First-principles data

SnGeSi6 [P-42m] was studied in PBE, where its lowest q = 0 optical phonon frequency ν_opt (minus sign if imaginary) equals 80.44 cm^-1.

Within PET-OMat-S (machine-learned potential), MnCoNi2 [F-43m] is found to have a bulk modulus B_0 of 162 GPa.

Within MACE-MPA-0 (machine-learned potential), Sn2InCu3Ag2 [Pm] is found to have a ΔE_f of 0.1 eV atom⁻¹.

Within HSE06@PBE, AsSbSe2Te [R3m] (remark: doubtful: the k-points may have missed a band edge, or a crossing of bands) is found to have a computed energy band gap of 0.5 eV.

Within optB88-vdW, AlB2-type titanium diboride [P6/mmm] is found to have an average DOS within approximately ±0.2 eV of the Fermi level of 0.145 states/eV per atom.

MoNbN2 [R-3m] was studied in PBE, where its ΔE_f equals -0.5 eV atom⁻¹.

Within PW91, Al3NiW [I4mm] (at 10 GPa) is found to have an average DOS within approximately ±0.2 eV of the Fermi level of 0.615 states/eV per atom.

Within PBE, beta-K2CO3 [C2/c] (+1.5% uniaxial strain along [010]) is found to have a computed energy band gap of 3.8 eV.

Within HSEsol, LaLu2ScO6 [P3m1] is found to have a computed energy band gap of 5.2 eV.

Within PET-MAD-S 1.6 (machine-learned potential), a 2D sheet of scandium(III) telluride (Sc2Te3) (+2% uniaxial strain along a shortest lattice vector) is found to have a strain energy of 2.538 meV per atom and a uniaxial membrane stress (negative in compression) of 1.335 N/m.

Within PBE+U, Li2FeO2F [P-3m1] is found to have a ΔE_f of -2.4 eV atom⁻¹.

Within LDA, FeCoSe2 [P-4m2] is found to have an average DOS within approximately ±0.2 eV of the Fermi level of 0.487 states/eV per atom and a Fermi-surface average of v_F of 3.466 10⁵ m/s.

ZrHfAl4C5 [R3m] (+1.6% biaxial strain in the (0001) plane, other dimensions held) was studied in PBE, where its average DOS within approximately ±0.4 eV of the Fermi level equals 0.155 states/eV per atom, its strain energy equals 9.145 meV per atom and its direction-averaged in-plane stress σ_ip (positive for tension) equals 7.368 GPa.

GeSb2S2Te2 [R3m] (+3% biaxial strain in the (0001) plane, other dimensions held) was studied in rVV10, where its lowest q = 0 optical phonon frequency ν_opt (minus sign if imaginary) equals 30.25 cm^-1.

Within PBE, PtHfSi2 [Pmn21] (+1.5% biaxial strain in the (100) plane) is found to have a volume per atom of 16 Å3/atom.

hexagonal lanthanum(III) bromide was studied in PBE (remark: without LO-TO splitting), where its highest optical phonon frequency at Γ equals 148 cm^-1.

InGaSe2 [P63mc] was studied in PBE+D3(BJ) (remark: without LO-TO splitting), where its highest optical phonon frequency at Γ equals 266 cm^-1.

indium monotelluride (InTe) [P63/mmc] was studied in PBEsol, where its computed energy band gap equals 0.0 eV. In the lab, InTe (I4/mcm) shows a band gap of 0.22 eV (polycrystal, optical absorption).

Within PBEsol, tetragonal lanthanum oxyfluoride [P4/nmm] (-1.2% uniaxial strain along [110]) is found to have a volume per atom of 16 Å3/atom. Experimentally, unstrained LaOF (P4/nmm) has a volume of 16.32 Å³/atom (diffraction).

Within PBEsol, a 2D sheet of GST124 (GeSb2Te4) is found to have a computed minimum direct band gap of 0.803 eV.

Within SevenNet-0 (machine-learned potential), NbScBa2O6 [P4/mmm] (+0.5% uniaxial strain along [110]) is found to have a volume per atom of 15 Å3/atom.

CrPdOSe [Pm] (+0.8% uniaxial strain along [001]) was studied in LDA, where its volume per atom equals 14 Å3/atom.

Within PBE, ZrTiNbN3 [Imm2] (+1.6% biaxial strain in the (001) plane) is found to have a lattice parameter a of 3.171 Å, a length of lattice vector b of 4.503 Å, a c-axis length of 9.315 Å, a volumetric mass density of 6.842 g/cm^3, an average distance from each atom to its closest neighbor of 2.189 Å and a shortest center-to-vertex distance in the N coordination polyhedron of 2.148 Å.

CoMo3 [Pm-3n] (on the lattice of Mo3Ir) was studied in PBEsol (remark: doubtful), where its average DOS within approximately ±0.2 eV of the Fermi level equals 1.154 states/eV per atom.